Computed values

[AM05] ZnSn4SeTe4 in I4mm: density of states within about 0.2 eV of the Fermi energy = 0.158 states/eV per atom
[vdW-DF2] SrCd4Se2S3 in Immm: calculated electronic band gap = 0.0 eV
[HSE06] Zn2STe in P3m1, no. 156, (11-20) biaxial strain, ε = -1.2%: lowest ω_opt(Γ) (< 0 if imaginary) = 29.56 1/cm
[WC] rhombohedral Al4C3 in R-3m, +2.25% shear strain between [1-100] and [0001]: calculated electronic band gap = 1.3 eV; vs experimental value: unstrained Al4C3 (R-3m): band gap 3.0 eV (approximate value)
[rVV10] NiAlF6 in C2/m: magnetic moment per atom = 0.1 Bohr magnetons per atom
[r2SCAN] Sn3CSi6 in Cm: volume per atom = 22 Å3/atom
[PBEsol] InGaAl4N5As in Cm, no. 8: longitudinal sound speed in the polycrystalline material = 7.075 km/s, vt (polycrystal) = 3.739 km/s, θD from the mean sound velocity = 529.8 K
[DSH] In2GaAl3Sb6 in P31m, no. 157: calculated lowest direct band-gap energy E_dir = 1.195 eV
[PBEsol+SOC] TiCoS2 in P-31m, no. 162: magnetic moment per atom = 0.6 Bohr magnetons per atom
[r2SCAN] RuB2-type OsB2, (001) biaxial strain, ε = +1%: intrinsic resistivity at 300 K = 29 uOhm cm; vs experimental value: unstrained OsB2 (orthorhombic, Pmmn): resistivity 36 μΩ cm (ceramic, 300 K, four-probe ac resistivity)
[HSE06] ZnAl4As4S in R3m, no. 160, cell parameters taken from ZnGa4As4S: calculated lowest direct band-gap energy E_dir = 2.322 eV
[r2SCAN] NaAg3ZrS4 in P-43m, no. 215: density ρ = 4.119 g cm⁻³, average nearest-neighbor distance = 2.532 angstrom, unit-cell parameter a = 6.111 angstrom, average of the 5 shortest interatomic distances from the S site = 2.609 angstrom
[r2SCAN] Ca2MnAg3Ge4 in C222, no. 21: magnetic moment per atom = 0.4 Bohr magnetons per atom
[HSE06] In2Al3P4As in R3m, on the lattice of In2Ga3P4As: calculated electronic band gap = 1.3 eV
[r2SCAN+SOC] BaZn3Si in R3m, no. 160: formation energy from the elements = -0.1 eV/atom
[HSE06] Li5Cu in P4/mmm, no. 123, cell parameters taken from Ag5Cu: calculated electronic band gap = 0.0 eV
[HSE06] WRuCoNi in Pmmm, no. 47, (001) biaxial strain, ε = +2%: volume per atom = 13 Å3/atom
[r2SCAN+D3(BJ)] Ga4Se3S in Cm, no. 8: density ρ = 4.782 g cm⁻³, average nearest-neighbor distance = 2.406 angstrom, unit-cell parameter a = 16.09 angstrom, cell length b = 3.712 angstrom, unit-cell edge length c = 6.425 angstrom, angle between the a and c axes of the conventional cell = 97.58 deg
[QSGW] ZnHfN2 in P3m1, no. 156, pressure: 15 GPa: calculated lowest direct band-gap energy E_dir = 4.348 eV
[PBEsol] TaNb2Mo5 in I4/mmm, no. 139, (001) biaxial strain, ε = -1%: volume per atom = 16 Å3/atom
[r2SCAN] CsBaF3 in R3c: static dielectric constant κ = 9
[PBEsol] Ga2SSeTe in Cm, no. 8: calculated lowest direct band-gap energy E_dir = 0.624 eV
[B1WC] BiSbAlS4Br in Cm, no. 8, (001) biaxial strain, ε = -2.4%: calculated electronic band gap = 2.2 eV
[PBEsol] Ti3VC2Ge2 in P3m1: formation energy from the elements = -0.8 eV/atom
[BEEF-vdW] ScPtIn in P-62m: volume per atom = 20 Å3/atom
[PET-OMat-S (machine-learned potential)] Ta3NbV6Al2 in R3m, no. 160: volume per atom = 15 Å3/atom
[optB88-vdW] Sc3Pd2Ni in P4/mmm, no. 123, uniaxially strained by -3% along [110]: density of states within about 0.2 eV of the Fermi energy = 0.656 states/eV per atom, applied uniaxial stress (σ > 0 for tension) = -3.475 GPa
[r2SCAN+SOC] Na2BaSrAs2 in P-4m2, no. 115: volume per atom = 33 Å3/atom
[SevenNet-l3i5 (machine-learned potential)] Nb3Ru4Cu in I4/mmm, -2.4% biaxial strain in the (001) plane: lowest ω_opt(Γ) (< 0 if imaginary) = 45.74 1/cm
[rVV10] CaRe2O8 in P-3m1, no. 164: effective mass of electrons = 1.90 m_0
[PBEsol] WTaGeSi3 in Cm, no. 8: calculated electronic band gap = 0.0 eV
[PBEsol] Al3Co4Si4 in I-43m, no. 217 (remark: without LO-TO splitting): highest optical phonon frequency at Γ = 582 1/cm